Mg2Y2Rh4SnSi3 (space group Cm)
functional: BEEF-vdW
average DOS within approximately ±0.4 eV of the Fermi level: 0.471 states/eV per atom

TiV$_{2}$ (10$\bar{1}$0) surface (space group P6$_{3}$/mmc), 8.7 Å thick film
functional: PET-OMAD-S (machine-learned potential)
γ$_{surf}$: 2.15 J/m^2

Nb$_{5}$Ru (space group P4/mmm), neutral Ru vacancy (V$_{Ru}$), supercell of 24 atoms, under niobium-rich conditions
functional: PET-MAD-S 1.6 (machine-learned potential)
formation energy E$_{f}$: 1.84 eV

Rb3Mn2Br7 (space group I4/mmm), (100) surface, 7.9 Å film
functional: DFT-r2SCAN
remark: not the ground state
ionization potential: 4.81 eV

Nb$_{5}$WMn$_{4}$ (101) surface (space group P4/mmm), 9.0 Å thick film
functional: DFT-HSE06
average DOS within approximately ±0.2 eV of the Fermi level: 0.477 states/eV per atom
spin polarization around the Fermi energy: 1.24 %
largest local magnetic moment (spin contribution): 4.224 μ_B

Ge5Si2C (space group Cmm2), neutral Si vacancy, 32-atom cell, from the pure elements
functional: DFT-HSE06
remark: doubtful: it includes the strain energy of another functional's geometry
formation energy E$_{f}$: 2.21 eV

L12 MnNi3 (space group Pm-3m), Mo substituting for Mn, 1 in 8
functional: PET-OMat-S (machine-learned potential)
ΔE$_{sub}$: 0.13 eV

post-perovskite magnesium metagermanate (110) surface, 10.8 Å thick film
functional: DFT (LDA)
remark: doubtful: it includes the strain energy of another functional's geometry
γ$_{surf}$: 1.88 J/m^2

WC-type niobium mononitride, substitutional Pd impurity at the Nb site (Pd$_{Nb}$), 1 out of 18
functional: optB88-vdW
average DOS within approximately ±0.4 eV of the Fermi level: 0.200 states/eV per atom

Sr2Sb2O2S3 (space group C2/m)
functional: MACE-MPA-0 (machine-learned potential)
enthalpy of formation: -1.60 eV atom⁻¹

TaIr (space group Pmma), substitutional vanadium impurity at the Ir site (site 1 of 2), 1 out of 12
functional: r2SCAN+SOC
average DOS within approximately ±0.4 eV of the Fermi level: 0.758 states/eV per atom

BaMgBiH (11$\bar{2}$0) surface (space group P3m1), 12.0 Å thick film
functional: MS-PBEl
CBM depth below vacuum: 2.69 eV

Sr$_{2}$ZnGa$_{4}$Ge$_{3}$ (space group P$\bar{4}$m2), neutral Zn-on-Ge antisite defect (Zn$_{Ge}$) (5-fold site), 30-site supercell
functional: SOGGA11
average DOS within approximately ±0.4 eV of the Fermi level: 0.306 states/eV per atom

HfW2O8 (space group C2/m)
functional: r2SCAN+D3(BJ)
remark: doubtful
harmonic average of the effective mass of holes over crystal directions: 3.592 m_0

ordered Sc$_{3}$Ga$_{0.25}$Al$_{0.75}$ (space group P4/mmm), neutral Sc vacancy (V$_{Sc}$) (site 5 of 5), 32-site supercell
functional: DFT-r2SCAN
average DOS within approximately ±0.4 eV of the Fermi level: 1.236 states/eV per atom

FeSbTe (space group Pnma)
functional: HISS
remark: not the ground state; doubtful: it relaxed to a cell whose proportions differ from the given one's by over 8%
largest local magnetic moment (spin contribution): 2.901 μ_B

Na$_{4}$NiTeO$_{6}$ (space group P$\bar{1}$)
functional: DFT-r2SCAN
cell length a: 5.396 Å
lattice constant b: 5.633 Å
unit cell dimension c: 9.529 Å
observed: a = 5.405, b = 5.668, c = 9.565 Å (293 K, X-ray diffraction, on the paper's own axes)

ordered Ag$_{2}$Te$_{0.5}$SeS$_{1.5}$ (space group C2/m)
functional: DFT-r2SCAN
ρ$_{calc}$: 6.640 g/cm3
average nearest-neighbor distance ⟨d$_{NN}$⟩: 2.661 Å
cell length a: 12.27 Å
lattice constant b: 5.393 Å
unit cell dimension c: 8.681 Å
interaxial angle β in the conventional cell: 134.9 deg

TiW$_{8}$ (space group I4/mmm)
functional: DFT-PBEsol
average DOS within approximately ±0.2 eV of the Fermi level: 0.354 states/eV per atom

Ta4Mo (space group I4/mmm), (001) surface, 8.2 Å film
functional: r2SCAN+SOC
remark: doubtful: it includes the strain energy of another functional's geometry
γ$_{surf}$: 3.06 J/m^2

NaGeP (space group P6$_{3}$mc), neutral Ge-on-P antisite defect (Ge$_{P}$), pure-element reservoirs, 24-atom supercell
functional: DFT-HSE06
remark: doubtful: it includes the strain energy of another functional's geometry
formation energy E$_{f}$: 1.43 eV

Ir$_{3}$Fe$_{4}$ (space group I4/mmm)
functional: DFT-PBEsol
cell length a: 2.799 Å
unit cell dimension c: 22.17 Å
ρ$_{calc}$: 15.29 g/cm3
average nearest-neighbor distance ⟨d$_{NN}$⟩: 2.465 Å
average distance between Fe and its 12 nearest neighbours: 2.585 Å

Sc$_{2}$Zn (100) surface (space group I4/mmm), 9.8 Å thick film
functional: DFT-r2SCAN
γ$_{surf}$: 1.45 J/m^2

V$_{2}$NbMoS$_{8}$ (space group Imm2), substitutional Cd impurity at the vanadium site (Cd$_{V}$), 1 out of 4
functional: PBEsol+DMFT
long-time d-shell moment in the paramagnet (maximum over sites): 0.679 μ_B
largest instantaneous d-electron local moment: 1.873 μ_B

RbNbAsO5Cl (space group P4/nmm), neutral Cl vacancy, 36-atom cell
functional: PBEsol+DMFT
long-time d-shell moment in the paramagnet (maximum over sites): 0.946 μ_B
largest instantaneous d-electron local moment: 1.589 μ_B

Pd6CuZn2 (space group Fmmm)
functional: SOGGA
average DOS within approximately ±0.2 eV of the Fermi level: 0.550 states/eV per atom

H2CoO2 (space group P-3m1)
functional: DFT-HSE06
remark: doubtful: the run may have ended in a false, metastable or unconverged electronic or spin state
largest local magnetic moment (spin contribution): 2.742 μ_B

Ca2Ni3O8 (space group C2/m)
functional: DFT-r2SCAN
enthalpy of formation: -1.70 eV atom⁻¹

ordered AgCl$_{0.5}$Br$_{0.5}$ (space group Fmm2)
functional: DFT-HSE06
volume: 32.9 Å³/atom

MgVO3 (space group Cmcm)
functional: DFT-r2SCAN
net spin moment: 0.20 μB per atom

ordered HfSb$_{0.25}$As$_{0.25}$P$_{0.5}$ (space group P$\bar{6}$m2)
functional: DFT-r2SCAN
enthalpy of formation: -1.23 eV atom⁻¹

La$_{3}$CoAl$_{3}$Si$_{2}$ (space group P$\bar{6}$2m)
functional: PET-OMat-S (machine-learned potential)
bulk modulus B$_{0}$: 75 GPa